Formula; Functional; K_0 [GPa]; experiment
thenardite-type Cd2SiO4; BLYP, Reuss's bound, as under hydrostatic pressure; 90; bulk modulus = 119.2 GPa (single crystal, 298 K, single-crystal X-ray diffraction in a diamond-anvil cell to 9.51 GPa)